When AgGeSeS2 (C2/m) (+3% biaxial strain in the (001) plane) is calculated with HSE06+D3(BJ), the mean atomic volume is 23 Å^3/atom.
We ran r2SCAN on tetragonal N2 Sr1 Zr1 (P4/nmm) and found that its mass density is 5.035 g/cc, its mean distance to the closest neighbouring atom is 2.180 angstrom, its a-axis length is 4.059 angstrom, its c-axis lattice parameter is 8.283 angstrom and its average distance from the Zr site to its 5 nearest neighbors is 2.142 angstrom.
When orthorhombic N4 Nb1 V2 Zr1 (Pmm2) is calculated with r2SCAN, the N(E) within ~0.2 eV of E_F is 0.468 states/eV per atom.
Experiment gives CoAl (Pm-3m) a band gap of 0 eV (metallic, no gap). When beta-CoAl is calculated with HISS, the theoretical bandgap is 0.0 eV.
We ran PBEsol on tetragonal ordered Sr₂.₅Ca₀.₅SnO (I4/mmm) and found that its bulk modulus is 50 GPa.
When α-V₂O₅ (Pmmn) ((100)-plane biaxial strain: -1.5%) is calculated with MS1, the strain energy E_s is 3.449 meV per atom and the ⟨σ_∥⟩ (tension positive) is -2.089 GPa.
When Y3N2 (P-3m1) is calculated with HSEsol+SOC, the N(E) within ~0.2 eV of E_F is 0.240 states/eV per atom.
When orthorhombic Ag1 Al1 Ni1 (Cmcm) is calculated with HSE06 (remark: doubtful: it relaxed to a cell whose proportions differ from the given one's by over 8%), the ΔE_f is -0.3 eV atom⁻¹.
When unstrained SrRuO3 (orthorhombic perovskite, Pnma) is measured, the saturation moment per atom is 0.28 μB. We ran mBEEF on SrRuO3 (I4/mcm) (+2% uniaxial strain along [001], other dimensions held) and found that its net magnetic moment μ is 0.4 μB per atom.
When monoclinic Cl1 F1 (P2₁/c) (at 6 GPa) is calculated with PET-OMat-S+D3(BJ) (machine-learned potential), the lowest zone-centre optic mode frequency (negative when imaginary) is 90.33 1/cm.
We ran MACE-MPA-0 (machine-learned potential) on tetragonal Co1 Ru5 Ta2 (I4/mmm) (at 6 GPa) and found that its mean atomic volume is 14 Å^3/atom.
We ran HSE06 on tetragonal Cd2 S4 Si1 (I-42m) and found that its ΔE_f is -0.8 eV atom⁻¹.
When Mg1 Te1 (F-43m) is measured, the band gap is 3.6 eV. We ran optB88-vdW on tetragonal Mg1 Te1 (P4₂/mnm) and found that its theoretical direct gap E_g,dir is 2.352 eV.
When monoclinic Al2 Bi1 Sb1 Te4 (P2/m) (at 3 GPa) is calculated with r2SCAN, the N(E) within ~0.2 eV of E_F is 0.435 states/eV per atom.
When cubic N2 W1 (Fd-3m) ((001) biaxial strain, ε_∥ = +3.6%, ε_⊥ = 0) is calculated with DD-r²SCANH, the theoretical bandgap is 1.0 eV.
We ran r2SCAN on tetragonal Ba1 Ga1 Mg2 Zn1 (I4mm) and found that its theoretical bandgap is 0.0 eV.
When rhombohedral As4 Ga4 Hg1 Se1 (R3m) is calculated with PET-MAD-S 1.6 (machine-learned potential), the elastic stiffness constant C44 is 30.00 GPa, the VRH Poisson's ratio is 0.259, the isotropic aggregate V_P is 4.217 km/s, the aggregate shear-wave velocity V_S is 2.407 km/s and the Debye temperature from elastic wave velocities is 276.1 K.
When tetragonal Br4 Hg1 Li2 (I-42m) (at 1 GPa) is calculated with PBEsol, the theoretical direct gap E_g,dir is 2.276 eV.
When tetragonal ordered BeSn₀.₅Ge₀.₅P₂ (I-4) ((001) biaxial strain, ε_∥ = -1.5%, ε_⊥ = 0) is calculated with r2SCAN, the strain energy E_s is 5.393 meV per atom and the ⟨σ_∥⟩ (tension positive) is -3.189 GPa.
We ran TPSS on orthorhombic C4 Hf2 Ta1 V1 (Cmmm) (remark: doubtful: it includes the strain energy of another functional's geometry) and found that its ΔE_f is -0.8 eV atom⁻¹.
We ran r2SCAN on trigonal Mg1 O3 Zn2 (P-3m1) and found that its relative energy vs. the Imm2 polymorph is 21.45 meV per atom.
When orthorhombic ordered BaSe₀.₇₅Te₀.₂₅ (Pmmm) is calculated with PBEsol, the theoretical direct gap E_g,dir is 1.650 eV.
We ran r2SCAN on ZrCu2Ga (Fm-3m) (-2.25% uniaxial strain along [111], other dimensions held) and found that its mean distance to the closest neighbouring atom is 2.603 angstrom, its minimum first-shell distance around Zr is 2.642 angstrom and its longest Zr–neighbour distance in the first coordination sphere is 2.661 angstrom.
When trigonal Ba1 Bi1 Mg2 Sb1 (P3m1) is calculated with TM, the mean atomic volume is 33 Å^3/atom.
When monoclinic Cs1 Ga1 Se2 (C2/c) (at 1 GPa) is calculated with LDA, the mean atomic volume is 29 Å^3/atom.
We ran PET-MAD-S 1.6 (machine-learned potential) on trigonal ordered YIn₁.₅Ga₁.₅N₄ (P3m1) (remark: without LO-TO splitting) and found that its highest optical phonon frequency at Γ is 731 1/cm.
We ran DSH on cubic O6 P1 Ra2 Y1 (Fm-3m) and found that its theoretical bandgap is 7.5 eV.
When rhombohedral Al1 B1 Ga3 P5 (R3m) is calculated with r2SCAN, the hole conductivity effective mass (directional harmonic mean) is 0.261 m_0.
We ran BEEF-vdW on monoclinic B2 F2 O2 Pb1 S1 (Cm) and found that its ω_max(Γ) of the simulation cell is 998.3 1/cm.
When tetragonal Ag4 Pd4 Pt1 (I4/mmm) is calculated with SG4, the theoretical bandgap is 0.0 eV.
We ran PBEsol on fluorite-type PtAl₂ (Fm-3m) (-1.2% [001] uniaxial strain) (remark: without LO-TO splitting) and found that its highest optical phonon frequency at Γ is 309 1/cm.
We ran LDA on CeHI2 (P63/mmc) and found that its N(E) within ~0.2 eV of E_F is 2.945 states/eV per atom, its DOS spin polarization near E_F is 99.84 % and its maximum local spin moment is 0.898 μB.